First-principles data

Ge4SSe3 (Pm), pressurized to 3 GPa; DFT-HSE06; computed band gap 0.94 eV; vs measured: GeS0.25Se0.75 (alloy, Pnma): band gap 1.27 eV (nanostructure, diffuse reflectance)
nevskite (BiSe) (P-3m1), (0001) biaxial strain, ε = -1%; PBE+D3(BJ); computed band gap 0.00 eV
Cd2TiSnO6 (R3); mBJ; computed band gap 3.86 eV
Sn3Pb3Ca2 (P-4m2); PW91; computed band gap 0.00 eV
hexagonal La2O3; PBE0; computed band gap 6.12 eV; vs measured: band gap 6.0 eV (indirect, approximate)
LiOH (P4/nmm), -2.4% uniaxial strain parallel to [110]; PBE0@PBE; computed band gap 6.94 eV
AlAuOSe (Pmm2); r²SCAN+D4; computed band gap 0.00 eV
Ta2O5 (Pmm2), +1% uniaxial strain parallel to [001]; DFT-r2SCAN; computed band gap 2.49 eV; vs measured: Ta2O5 (phase not stated): band gap 4.0 eV (n-type)
ZnMgO2 (P3m1), +3% (0001) biaxial strain, out-of-plane dimension fixed; GLLB-SC; computed band gap 3.70 eV; vs measured: Mg0.5Zn0.5O (alloy): band gap 4.5 eV (film)
Ga3AlN4 (P3m1); HSE06@PBE; computed band gap 3.65 eV; vs measured: Ga3AlN4 (alloy, P63mc): band gap 3.95 eV (film, 106 nm, 300 K, spectroscopic ellipsometry)
Sn3SSe2 (P-3m1), on the lattice of Pb3SSe2; DFT-PBEsol; computed band gap 0.00 eV
LuTaP2Cl2 (R-3m), at 6 GPa; DFT-PBEsol; computed band gap 0.00 eV